According to DFT (PBEsol), Ni9Pb2Ge (P-3m1) has a formation energy per atom of 0.0 eV/atom. According to DFT (r2SCAN), Sn3In3Cu4Sb2 (Cm, No. 8) has a lattice parameter along the a axis of 7.849 Å, a b lattice parameter of 4.506 Å, a length of lattice vector c of 15.12 Å, a density ρ of 7.560 g cm⁻³, a ⟨d_NN⟩ of 2.747 Å and a mean Sb–neighbor distance (4 nearest neighbors) of 2.765 Å. According to N12, a neutral vacancy on the Nb sublattice (site 2 of 6) in PtWNb14 (Cmmm, No. 65) (supercell size: 32 atoms, reference: pure elements) (remark: doubtful: it includes the strain energy of another functional's geometry) has a ΔE_f of 3.2 eV. At the MACE-MPA-0 (machine-learned potential) level, Sc3CuO (Cmcm) shows a wavenumber of the lowest-lying optical phonon at the Brillouin zone centre (negative if imaginary) of 78.77 cm^-1. According to DFT (LDA), Bi5SnIn2Ni4 (P-42m, No. 111) (remark: doubtful: it includes the strain energy of another functional's geometry) has a formation energy per atom of 0.1 eV/atom. According to DFT (PBEsol), PdNi5Co8Fe2 (Cm, No. 8) has a formation energy per atom of 0.0 eV/atom. According to DD-RSH-CAM, Ru substituting for Mg in chalcopyrite MgSiP2 (I-42d) (1 in 10) has a computed widest band gap in the vicinity of the Fermi level of 1.437 eV, a computed electronic gap between occupied and empty levels of 1.437 eV, a total spin moment m_s of the cell of 2 μ_B and a maximum local spin moment of 1.344 μ_B. Measurements on undoped MgSiP2 (chalcopyrite, I-42d) find a band gap of 2.34 eV (UV-vis-NIR transmittance). According to HSEsol, the (11-20) face of Mg4SeTe3 (R3m, No. 160) (d_slab = 8.9 Å) has a computed electronic band gap of 3.3 eV. According to r²SCAN+D3(BJ), B-site P in hexagonal NbB2 (1 out of 16) has a density of electronic states g(E) within roughly 0.4 eV on either side of the Fermi level of 0.365 states/eV per atom. According to r²SCAN+D3(BJ), a neutral interstitial O atom in AgMgKS2 (P2/c, No. 13) (supercell size: 40 atoms, reference: pure elements) has a ΔE_f of -1.0 eV. According to hybrid DFT (HSE06), a sheet of AgNbTaS4 (remark: doubtful) has a vacuum work function of 6.0 eV. According to hybrid DFT (HSE06), InScO3 (R3m) has a computed electronic band gap of 3.8 eV. At the r²SCAN+rVV10 level, Co-site Ga (site 5 of 5) in NiCo14Ir (P4/mmm, No. 123) (1 out of 28) shows a density of electronic states g(E) within roughly 0.4 eV on either side of the Fermi level of 0.794 states/eV per atom, a spin polarization near the Fermi level of -64.97 % and a maximum local spin moment of 2.001 μ_B. According to PET-OMAD-S (machine-learned potential), the (010) surface of Mg2CdZnS4 (Cm) (6.0 Å film) has a γ_surf of 0.5 J/m2. According to DFT (r2SCAN), a neutral vacancy on the O sublattice (4-fold site) in TcKO3 (P21/m, No. 11) (supercell size: 30 atoms, reference: pure elements) has a ΔE_f of 3.2 eV. According to PET-OMAD-S (machine-learned potential), GaCu2RuSc4 (R-3m, No. 166) (remark: without LO-TO splitting) has a maximum zone-center phonon frequency (no LO-TO splitting) of 251 cm^-1. According to DFT (PBEsol), the (110) face of Rh4CrTi5 (P4/mmm, No. 123) (d_slab = 4.2 Å) has a ⟨d_NN⟩ of 2.498 Å, a slab thickness between the outermost nuclei of 2.283 Å and a shortest nearest-neighbor distance of 2.331 Å. According to DFT (LDA), the (100) face of TaZrAlO6 (P42nm, No. 102) (d_slab = 9.3 Å) (remark: doubtful: it includes the strain energy of another functional's geometry) has a γ_surf of 1.6 J/m2. According to DFT (r2SCAN), the (101) surface of Mn2B (I4/mcm) (4.7 Å film) (remark: doubtful: it includes the strain energy of another functional's geometry) has a γ_surf of 1.9 J/m2. According to BLYP, neutral antisite Pt on the Sb sublattice (next to 2 Ni, 1 Pt and 1 Sb) in NiPtSb4 (P2/m, No. 10) (supercell size: 24 atoms, reference: pure elements) (remark: doubtful: it includes the strain energy of another functional's geometry) has a ΔE_f of 0.1 eV. According to DFT (PBEsol), TiSr4Ba2O8 (I4/mmm, No. 139) has a formation energy per atom of -2.8 eV/atom. At the DFT (r2SCAN) level, the (100) face of In2Pd5Ge (Pbam, No. 55) (d_slab = 14.0 Å) shows a vacuum work function of 4.4 eV. At the HSE12s level, the (010) face of Ga2La5 (Ibam, No. 72) (d_slab = 15.0 Å) shows a computed electronic band gap of 0.0 eV. At the DFT (PBEsol) level, the (11-20) surface of KBiTe2 (R-3m) (9.0 Å film) shows a γ_surf of 0.3 J/m2. According to DFT (r2SCAN), neutral antisite Ag on the Mo sublattice in a sheet of MoAg2Br6 (36-site supercell) has a density of electronic states g(E) within roughly 0.4 eV on either side of the Fermi level of 0.620 states/eV per atom, a spin polarization near the Fermi level of 55.06 %, a total spin moment m_s of the cell of 3 μ_B and a maximum local spin moment of 1.898 μ_B. According to hybrid DFT (HSE06), Cd-site Mn in CdCN2 (R-3m, No. 166) (12.5% Mn-doped) has a lattice parameter along the a axis of 3.546 Å, a length of lattice vector c of 14.47 Å, an average of the 6 shortest interatomic distances from the doping site of 2.291 Å and a volumetric strain based on volume per atom of -1.514 %. According to DFT (PBEsol), a neutral vacancy on the Si sublattice in CoLa2Si (R3m, No. 160) (28-site supercell) has a density of electronic states g(E) within roughly 0.4 eV on either side of the Fermi level of 1.171 states/eV per atom. According to PET-MAD-S 1.6 (machine-learned potential), a neutral C vacancy (next to 1 Si and 3 Ti) in TiSi2NbC4 (P3m1) (32-atom cell, from the pure elements) has a ΔE_f of 1.6 eV. According to DFT (PBEsol), a (100) film of InNi2Sc2 (ca. 7 Å thick, in the ordered crystal's own setting) has a density of electronic states g(E) within roughly 0.2 eV on either side of the Fermi level of 0.738 states/eV per atom. At the hybrid DFT (HSE06) level, CuRh3Y2 (R-3m, No. 166) shows a density of electronic states g(E) within roughly 0.4 eV on either side of the Fermi level of 0.551 states/eV per atom, a Voigt–Reuss–Hill shear modulus of 44.09 GPa, a Young's modulus E in the Hill approximation of 120.0 GPa, a c11 of 215.8 GPa, a c12 of 109.3 GPa and a c13 of 101.8 GPa. According to DFT (r2SCAN), the (010) face of Sc4BBr3Cl2 (C2/m, No. 12) (d_slab = 7.2 Å) has a vacuum work function of 2.8 eV. According to LDA+SOC, a sheet of TaSe2 (R-3m, No. 166) (2 layers thick) has a vacuum work function of 5.0 eV. Experiment gives TaSe2 (P63/mmc) a work function of 5.5 eV (film, 4 layers, in-situ ultraviolet photoemission).